DFT results

Compound, Space group, Case, Method, Remark, Result, measured
HfZrTiS6, P3m1, -, SCAN, -, average DOS within approximately ±0.2 eV of the Fermi level 0.284 states/eV per atom, -
HfTiO4, Pmma, Pmma order with 100% unlike pairs, DFT-PBEsol, -, energy relative to the Pmn21 ordering 7.789 meV/atom, -
cubic BaSb2, Pa-3, -, DFT-PBE, -, volume 46.9 Å3/atom, BaSb2 (P21/m): volume 35.13 Å³/atom (diffraction)
TaNbO5, Pm, -, DFT (r2SCAN), doubtful: it includes the strain energy of another functional's geometry, ΔEf -2.91 eV atom⁻¹, -
tetragonal Ga5PAs4, I-4, (001) in-plane biaxial strain of -0.75%, DFT-PBE, -, E_strained − E_unstrained 0.931 meV/atom; average in-plane stress (tensile positive) -0.856 GPa, -
monoclinic SnSSe, P2/m, -, PBE+D3(BJ), -, volume 24.1 Å3/atom, -
orthorhombic WMoO6, Cmm2, Cmm2 configuration 1 as starting geometry, DFT (r2SCAN), -, ΔEf -2.21 eV atom⁻¹, -
monoclinic InCu7O4, C2/m, -, DFT-PBE, -, bulk modulus B0 80 GPa, -